NiV (space group Pnma), Au substitutional on Ni (Au_Ni) (11-fold site), substituted fraction x = 1/16
functional: DFT-r2SCAN
lattice parameter along the a axis: 9.635 Å
b: 3.958 Å
cell parameter along the c axis: 5.035 Å
⟨dNN⟩ (dopant site, 11-fold coordination): 2.639 Å
volume change per atom: 2.120 %

ZnMg₆CaO₈ (space group P4/mmm)
functional: DFT-r2SCAN
lattice parameter along the a axis: 4.322 Å
cell parameter along the c axis: 8.557 Å

Zn₂MgRb₂Se₄ (space group C2/m)
functional: DFT-HSE06
lattice parameter along the a axis: 15.85 Å
b: 4.032 Å
cell parameter along the c axis: 7.953 Å
density: 4.404 g/cm³
average nearest-neighbour interatomic distance: 2.715 Å
conventional unit cell angle β: 107.8 degrees

SnCu₃ (space group P6₃/mmc), Zr substitutional on Sn (Zr_Sn), substituted fraction x = 1/6
functional: DFT-r2SCAN
lattice parameter along the a axis: 5.527 Å
cell parameter along the c axis: 4.265 Å
⟨dNN⟩ (dopant site, 12-fold coordination): 2.773 Å
volume change per atom: 0.454 %

TlHCl2 (space group P21/m)
functional: r2SCAN+rVV10
lattice parameter along the a axis: 4.740 Å
b: 4.497 Å
cell parameter along the c axis: 9.376 Å

luzonite Cu₃AsS₄, Fe substitutional on Cu (Fe_Cu) (site 1 of 2), substituted fraction x = 1/12
functional: DFT-r2SCAN
lattice parameter along the a axis: 5.289 Å
cell parameter along the c axis: 10.50 Å
⟨dNN⟩ (dopant site, 4-fold coordination): 2.271 Å
volume change per atom: 1.302 %

ZrBi₂Ag₂O₄Se₂ (space group I4/mmm)
functional: DFT-r2SCAN
lattice parameter along the a axis: 3.832 Å
cell parameter along the c axis: 24.93 Å
density: 8.592 g/cm³
average nearest-neighbour interatomic distance: 2.455 Å
mean interatomic distance between silver and its 8 nearest neighbouring atoms: 2.742 Å

K2NaCdF6 (space group I4/m), Al substituting for Cd, 1 in 4
functional: DFT-r2SCAN
lattice parameter along the a axis: 5.931 Å
cell parameter along the c axis: 8.577 Å
⟨dNN⟩ (dopant site, 6-fold coordination): 1.828 Å
volume change per atom: -3.494 %

In₅PdCa (space group P4/mmm), Mg substitutional on In (Mg_In) (11-fold site), substituted fraction x = 1/20
functional: DFT-r2SCAN
lattice parameter along the a axis: 4.698 Å
cell parameter along the c axis: 7.491 Å
⟨dNN⟩ (dopant site, 11-fold coordination): 3.154 Å
volume change per atom: -0.695 %

CoFeZr₄ (space group I422)
functional: DFT-r2SCAN
lattice parameter along the a axis: 6.260 Å
cell parameter along the c axis: 5.671 Å

Mo₂Nb₂S₃Se₅ (space group P3m1), Ta substitutional on Nb (Ta_Nb) (site 2 of 2), substituted fraction x = 1/6
functional: rVV10
lattice parameter along the a axis: 3.380 Å
cell parameter along the c axis: 25.53 Å
⟨dNN⟩ (dopant site, 6-fold coordination): 2.552 Å
volume change per atom: 0.044 %

Sn₂ZrHf₂Se₁₀ (space group P-1), S substitutional on Se (S_Se) (next to 1 Hf and 2 Sn), substituted fraction x = 1/20
functional: r2SCAN+D3(BJ)
lattice parameter along the a axis: 3.774 Å
b: 7.345 Å
cell parameter along the c axis: 14.52 Å
⟨dNN⟩ (dopant site, 3-fold coordination): 2.585 Å
volume change per atom: -0.541 %

AlTa₃C₂ (space group P6₃/mmc)
functional: DFT-r2SCAN
lattice parameter along the a axis: 3.088 Å
cell parameter along the c axis: 19.19 Å
measured: a = 3.09, c = 19.15 Å (MAX phase)

Sn₂Cu₂AgNi₃ (space group P-4m2)
functional: DFT-r2SCAN
lattice parameter along the a axis: 3.913 Å
cell parameter along the c axis: 7.292 Å

Pd₄Mo (space group R-3m)
functional: DFT-r2SCAN
lattice parameter along the a axis: 2.762 Å
cell parameter along the c axis: 33.99 Å
density: 11.57 g/cm³
average nearest-neighbour interatomic distance: 2.740 Å
minimum distance between any two atoms: 2.726 Å

CuHg2BS4 (space group I-4), Zn substituting for Hg (site 1 of 2), 1 in 8
functional: DFT-r2SCAN
lattice parameter along the a axis: 5.467 Å
cell parameter along the c axis: 10.10 Å
⟨dNN⟩ (dopant site, 4-fold coordination): 2.369 Å
volume change per atom: -1.820 %

AlY₃C₃ (space group Pmma), B substitutional on C (B_C) (next to 1 Al), substituted fraction x = 1/12
functional: DFT-r2SCAN
lattice parameter along the a axis: 7.061 Å
b: 3.608 Å
cell parameter along the c axis: 10.01 Å
average nearest-neighbor distance at the doped site: 2.105 Å
volume change per atom: 1.301 %

chalcopyrite CuGaTe2 (space group I-42d), Sn substituting for Ga, under +2% of biaxial strain in the (001) plane, 12.5% Sn
functional: DFT-PBEsol
lattice parameter along the a axis: 6.104 Å
cell parameter along the c axis: 11.86 Å
⟨dNN⟩ (dopant site, 4-fold coordination): 2.894 Å
volume change per atom: 1.486 %

A15 Mo3Pt (space group Pm-3n), Fe substituting for Pt, 1 in 8
functional: DFT-r2SCAN
lattice parameter along the a axis: 4.976 Å
⟨dNN⟩ (dopant site, 12-fold coordination): 2.741 Å
volume change per atom: -0.521 %

Cs5Br3I2 (space group C2/m), S substituting for I, 1 in 6
functional: DFT-HSE06
lattice parameter along the a axis: 19.04 Å
b: 5.141 Å
cell parameter along the c axis: 13.66 Å
⟨dNN⟩ (dopant site, 7-fold coordination): 3.931 Å
volume change per atom: -1.476 %

Sr3Zn3Al (space group P-1)
functional: DFT-r2SCAN
lattice parameter along the a axis: 4.678 Å
b: 6.208 Å
cell parameter along the c axis: 14.90 Å

Be₂PN₃ (space group Cmc2₁), Se substitutional on N (Se_N) (next to 3 Be and 1 P), substituted fraction x = 1/18
functional: DFT-HSE06
lattice parameter along the a axis: 8.552 Å
b: 4.948 Å
cell parameter along the c axis: 4.653 Å
⟨dNN⟩ (dopant site, 4-fold coordination): 2.099 Å
volume change per atom: 5.892 %

SrMgGe (space group Pnma), P substituting for Ge, 1 in 8
functional: DFT-r2SCAN
lattice parameter along the a axis: 7.744 Å
b: 4.545 Å
cell parameter along the c axis: 8.778 Å
⟨dNN⟩ (dopant site, 9-fold coordination): 3.133 Å
volume change per atom: -0.090 %

As2Se3 (space group C2/m)
functional: r2SCAN+D3(BJ)
lattice parameter along the a axis: 13.63 Å
b: 3.730 Å
cell parameter along the c axis: 9.469 Å
density: 5.356 g/cm³
average nearest-neighbour interatomic distance: 2.484 Å
conventional unit cell angle β: 94.93 degrees
measured: a = 13.37, b = 3.73, c = 9.31 Å (powder, diffraction, on the paper's own axes); As2Se3 (amorphous): density 4.6 g/cm³

In₂CdGeAs₄ (space group I-42m)
functional: DFT-r2SCAN
lattice parameter along the a axis: 6.049 Å
cell parameter along the c axis: 11.76 Å
density: 5.515 g/cm³
average nearest-neighbour interatomic distance: 2.523 Å
minimum distance between any two atoms: 2.447 Å

PtTi (space group Pnma)
functional: DFT-PBEsol
lattice parameter along the a axis: 5.057 Å
b: 4.433 Å
cell parameter along the c axis: 5.441 Å
density: 13.23 g/cm³
average nearest-neighbour interatomic distance: 2.642 Å
minimum distance between any two atoms: 2.642 Å

Zn₂AgSr₃Ba₃ (space group P31m)
functional: DFT-r2SCAN
lattice parameter along the a axis: 8.940 Å
cell parameter along the c axis: 5.271 Å

RhMnP (space group P31m), Cu substitutional on Rh (Cu_Rh), substituted fraction x = 1/9
functional: DFT-PBEsol
lattice parameter along the a axis: 6.115 Å
cell parameter along the c axis: 3.504 Å
⟨dNN⟩ (dopant site, 4-fold coordination): 2.346 Å
volume change per atom: -0.978 %

AlNi₄ (space group C2/m), Si substitutional on Al (Si_Al), substituted fraction x = 1/6
functional: DFT-r2SCAN
lattice parameter along the a axis: 7.789 Å
b: 3.554 Å
cell parameter along the c axis: 5.509 Å
⟨dNN⟩ (dopant site, 12-fold coordination): 2.459 Å
volume change per atom: -0.687 %

Ni₂YGe (space group P6₃/mmc)
functional: DFT-r2SCAN
lattice parameter along the a axis: 4.052 Å
cell parameter along the c axis: 9.130 Å
density: 7.137 g/cm³
average nearest-neighbour interatomic distance: 2.503 Å
minimum distance between any two atoms: 2.399 Å

NaHS (space group R3m), Sb substitutional on S (Sb_S), substituted fraction x = 1/12
functional: DFT-r2SCAN
lattice parameter along the a axis: 4.479 Å
cell parameter along the c axis: 9.145 Å
average nearest-neighbor distance at the doped site: 1.711 Å
volume change per atom: 4.132 %

GeS₂ (space group I-42d), Si substitutional on S (Si_S), substituted fraction x = 1/20
functional: DFT-HSE06
lattice parameter along the a axis: 5.653 Å
cell parameter along the c axis: 9.162 Å
⟨dNN⟩ (dopant site, 2-fold coordination): 2.480 Å
volume change per atom: -1.290 %